compound & space group & system & method & remark & highest zone-center phonon [cm-1] & observed \\
\hline
Nb-Rh-Co-Zn compound NbRhCoZn & I-4m2, #119 & at 20 GPa & BEEF-vdW & without LO-TO splitting & 262 & - \\
Sc-Mo compound ScMo5 & C2/m, #12 & +0.75% biaxial strain in the (001) plane & SevenNet-0 (machine-learned potential) & without LO-TO splitting & 233 & - \\
rhombohedral KNbO3 & R3m & +3% shear strain between [11-20] and [1-100] & r2SCAN & without LO-TO splitting & 595 & unstrained KNbO3 (R3m): highest zone-centre phonon = 600 cm⁻¹ (A1(TO) frequency) \\
CrAs2 & P63/mmc & - & HSE06 & without LO-TO splitting & 432 & - \\
MgHg4Se2Te3 & R3m, #160 & - & GAM & without LO-TO splitting & 233 & - \\
bismuth telluride BiTe & Fm-3m, #225 & - & r2SCAN & without LO-TO splitting & 98 & BiTe (P-3m1): highest zone-centre phonon = 128 cm⁻¹ (film, Raman at room temperature) \\
SO2 & Aea2 & at 2 GPa & r²SCAN+D3(BJ) & without LO-TO splitting & 1314 & SO2 (Aea2) at ambient pressure: highest zone-centre phonon = 1322 cm⁻¹ (infrared absorption) \\
hafnium nitride Hf3N4 & R-3m, #166 & - & WC & without LO-TO splitting & 725 & - \\
indium tantalum oxide InTaO4 & F-43m, #216 & - & r2SCAN & without LO-TO splitting & 1015 & InTaO4 (P2/c): highest zone-centre phonon = 829 cm⁻¹ (powder, Raman scattering) \\
Zr-Mo-Al-Ga compound Zr4Mo4Al3Ga & Amm2, #38 & - & r2SCAN & without LO-TO splitting & 365 & - \\
yttrium manganese silicide YMnSi & P4/nmm, #129 & - & r²SCAN+D3(BJ) & without LO-TO splitting & 358 & - \\
W & Pm-3n, #223 & -0.75% biaxial strain in the (001) plane & GFN1-xTB (tight binding) & without LO-TO splitting & 402 & - \\